## Sr16ErSc15O40 [#8]
r2SCAN meta-GGA results
cell volume per atom: 14.6 Å³ per atom

## cementite-type Pd3P
r2SCAN meta-GGA results
cell volume per atom: 14.7 Å³ per atom
observed: volume 14.35 Å³/atom (diffraction)

## MgAsSe3 [#12]
r2SCAN+rVV10 results
cell volume per atom: 25.2 Å³ per atom

## CaF2 [#225]
r2SCAN+rVV10 results
cell volume per atom: 13.2 Å³ per atom
observed: volume 13.58 Å³/atom (diffraction)

## ZrTe3 [P21/m]
optB88-vdW results
cell volume per atom: 30.0 Å³ per atom
observed: volume 28.95 Å³/atom (293 K, diffraction)

## Li2Ca3Zn2P4 [#164]
r2SCAN+rVV10 results
cell volume per atom: 18.9 Å³ per atom

## Dy2PtSi3 [#69]
r2SCAN meta-GGA results
cell volume per atom: 19.3 Å³ per atom

## CuMnO2 [C2/m]
r2SCAN+U results
cell volume per atom: 11.6 Å³ per atom
observed: volume 11.38 Å³/atom (diffraction)

## Ba2LaRuO6 [C2/m]
r2SCAN meta-GGA results
cell volume per atom: 15.7 Å³ per atom
observed: Ba2LaRuO6 (P-1): volume 15.59 Å³/atom (diffraction)

## Cu17Sn2 [#166]
r2SCAN meta-GGA results
cell volume per atom: 13.0 Å³ per atom

## Tl4TeCl2 [#122]
r2SCAN+rVV10 results
cell volume per atom: 31.6 Å³ per atom

## ScU4N5 [#166]
r2SCAN meta-GGA results
cell volume per atom: 14.1 Å³ per atom

## Mg3Nb2O8 [#12]
r2SCAN meta-GGA results
cell volume per atom: 11.7 Å³ per atom

## YIn11Mo12O48 [#65]
r2SCAN+U results
cell volume per atom: 12.1 Å³ per atom

## Au2SnO3 [P212121]
r2SCAN meta-GGA results
cell volume per atom: 15.7 Å³ per atom

## L12 UAl3
r2SCAN meta-GGA results
cell volume per atom: 19.7 Å³ per atom
observed: volume 19.23 Å³/atom (diffraction)

## ZnSc2O4 spinel
HSE06 hybrid DFT results
cell volume per atom: 11.9 Å³ per atom

## TiTa8 [#139]
r2SCAN meta-GGA results
cell volume per atom: 17.9 Å³ per atom

## In15RhGe16Te48 [#149]
r2SCAN+rVV10 results
cell volume per atom: 31.6 Å³ per atom

## Mg6AgIn3 [#11]
r2SCAN meta-GGA results
cell volume per atom: 21.6 Å³ per atom

## Pb2PrSbO6 [#148]
HSE06 hybrid DFT results
cell volume per atom: 15.5 Å³ per atom

## Sc2SnTe [#63]
r2SCAN+rVV10 results
cell volume per atom: 24.3 Å³ per atom

## Y4Ni2C5 [#25]
r2SCAN meta-GGA results
cell volume per atom: 14.2 Å³ per atom

## PrInTe2 [#166]
r2SCAN+rVV10 results
cell volume per atom: 35.3 Å³ per atom

## TaMoB [P4/mbm]
r2SCAN meta-GGA results
cell volume per atom: 12.9 Å³ per atom

## Pb2CoWO6 [C2/m]
r2SCAN+rVV10 results
cell volume per atom: 12.6 Å³ per atom

## CaB4 [#127]
r2SCAN meta-GGA results
cell volume per atom: 10.4 Å³ per atom

## carlfriesite (CaTe3O8)
r2SCAN+rVV10 results
cell volume per atom: 13.2 Å³ per atom
observed: volume 13.37 Å³/atom (diffraction)

## La7ScInAl7O24 [#1]
r2SCANh results
cell volume per atom: 11.1 Å³ per atom

## GaSiSe [#160]
r2SCAN+D4 results
cell volume per atom: 23.5 Å³ per atom

## ordered In2Se2.5S0.5 [#12]
r2SCAN+rVV10 results
cell volume per atom: 25.1 Å³ per atom

## CaAl2Ge2 [P-3m1]
r2SCAN meta-GGA results
cell volume per atom: 21.5 Å³ per atom
observed: volume 21.68 Å³/atom (293 K, diffraction)